r2SCAN gives Sc3IrPd2Al3 (P-62m) a heat of formation of -0.93 eV per atom. r2SCAN predicts that Y2WIr3 (P6_3/mmc) has a heat of formation of -0.75 eV per atom. r²SCAN+U predicts that NaCaFeF6 (P321) has a heat of formation of -3.28 eV per atom. r2SCAN gives La5PtZn4 (P4/mmm) a heat of formation of -0.50 eV per atom. r2SCAN predicts that HfMoGa2 (Pnma) has a heat of formation of -0.37 eV per atom. r2SCAN predicts that La2PdO4 (Cmce) has a heat of formation of -2.84 eV per atom. r²SCAN+rVV10 predicts that CsLaTiS4 (P2_12_12_1) has a heat of formation of -1.95 eV per atom. r²SCAN+rVV10 predicts that Sr2RhBiN (P4/mmm) has a heat of formation of -0.75 eV per atom. r2SCAN gives RhIrIn4 (P4/mmm) a heat of formation of -0.33 eV per atom. r2SCAN predicts that UMoO6 (P21/c) has a heat of formation of -2.68 eV per atom. In the lab, it shows a formation enthalpy of -1972 kJ/mol (give or take 0.017, at 298 K, by scanning calorimetry of its decomposition). r²SCAN+U predicts that CsLiCeBr5 (C2/c) has a heat of formation of -2.06 eV per atom. r2SCAN gives Ni8AlSi2 (Immm) a heat of formation of -0.42 eV per atom. r2SCAN gives LaSc3Ag2 (P4/mmm) a heat of formation of -0.14 eV per atom. r²SCAN+rVV10 gives Ge3TeSe2 (P2_1/m) a heat of formation of -0.11 eV per atom. r2SCAN predicts that Sc3Zr8 (C2/m) has a heat of formation of 0.06 eV per atom. r2SCAN gives Fr2Cu2F7 (C2/m) a heat of formation of -2.19 eV per atom. r²SCAN+rVV10 gives La8GeBi3Te4 (R-3m) a heat of formation of -1.58 eV per atom. r2SCAN predicts that CaLa2Cu2O7 (I4/mmm) has a heat of formation of -2.35 eV per atom. r2SCAN predicts that Mg2ZnIn8 (P4/mmm) has a heat of formation of -0.03 eV per atom. r²SCAN+rVV10 gives Cs2RbTlI4 (P2/m) a heat of formation of -1.48 eV per atom. r²SCAN+rVV10 predicts that Rb3PrEr2S6 (C2/m) has a heat of formation of -2.15 eV per atom. r2SCAN gives Rb2NaNpF6 (P-1) a heat of formation of -3.39 eV per atom. r2SCAN gives In2GaF5 (P4/mmm) a heat of formation of -2.31 eV per atom. r2SCAN predicts that Sc11Ag4In9 (Cmmm) has a heat of formation of -0.47 eV per atom.